First-principles data

formula & symmetry & case & observed & method & average volume per atom [Å^3/atom] \\
\hline
Mn3Cu11 & C2/m & - & - & DFT (PBEsol) & 11.8 \\
Pb4Sn3Se2Te5 & R3m & - & - & PET-OMat-S (machine-learned potential) & 32.8 \\
PdSe2F2 & P-1 & - & - & rev-vdW-DF2 & 19.2 \\
Au3Ge & Pm-3m & - & - & DFT (PBEsol) & 17.3 \\
Mo10B4AsP & I422 & uniaxial [100] strain of +1% & - & hybrid DFT (HSE06) & 12.4 \\
MgZn5Se2Te4 & P3m1 & - & - & DFT (PBEsol) & 26.9 \\
Cu9In4 & P-43m & external pressure of 2.5 GPa & - & DFT (r2SCAN) & 14.2 \\
W4NiGaS8 & F-43m & - & - & DFT (r2SCAN) & 17.3 \\
CoN & F-43m & - & - & CHGNet 0.3.0 (machine-learned potential) & 9.6 \\
C6H14Cl4CoP2 & P21/c & - & - & SevenNet-0+D3(BJ) (machine-learned potential) & 11.2 \\
Sr2MgMoO6 & P-1 & - & volume 12.29 Å³/atom (diffraction) & PET-OMat-S (machine-learned potential) & 12.7 \\
C5H9NO3S & P1 & - & volume 9.70 Å³/atom (298 K, diffraction) & HSE06+D3 & 9.3 \\
Pd2AlSn & P21/c & -0.8% uniaxial strain along [001] & - & CHGNet 0.3.0 (machine-learned potential) & 18.0 \\
WV2O6 & C2 & without spin polarization & WV2O6 (P42/mnm): volume 10.54 Å³/atom (diffraction) & DFT (PBEsol) & 19.6 \\
MnI3 & P63/mcm & - & - & r²SCAN+rVV10 & 34.7 \\
C7H3ClN2O2 & P-1 & external pressure of 4.5 GPa & C7H3ClN2O2 (P-1) at ambient pressure: volume 12.91 Å³/atom (294 K, diffraction) & r²SCAN+D3(BJ) & 10.0 \\
tetragonal β-Bi2O3 & - & uniaxial [110] strain of +0.5% & unstrained Bi2O3 (P-421c): volume 16.91 Å³/atom (diffraction) & DFT (r2SCAN) & 17.4 \\
Pb2HgS3 & Immm & - & - & PET-OMat-S (machine-learned potential) & 25.3 \\
Ni8B3C & P422 & -1.2% biaxial strain parallel to (110) & - & DFT (PBEsol) & 8.3 \\
Fe14CoCd & Cmmm & - & - & DFT (PBEsol) & 11.4 \\
Ca2CoNi3 & C2/m & +2.4% uniaxial strain along [010] & - & DFT (r2SCAN) & 15.5 \\
Ba2CdSe2F2 & P-4m2 & - & - & WC & 24.4 \\
PtSTe & F-43m & - & - & SevenNet-0 (machine-learned potential) & 24.5 \\
HfTi2VO8 & C222 & -0.8% biaxial strain parallel to (100) & - & DFT (PBEsol) & 11.7 \\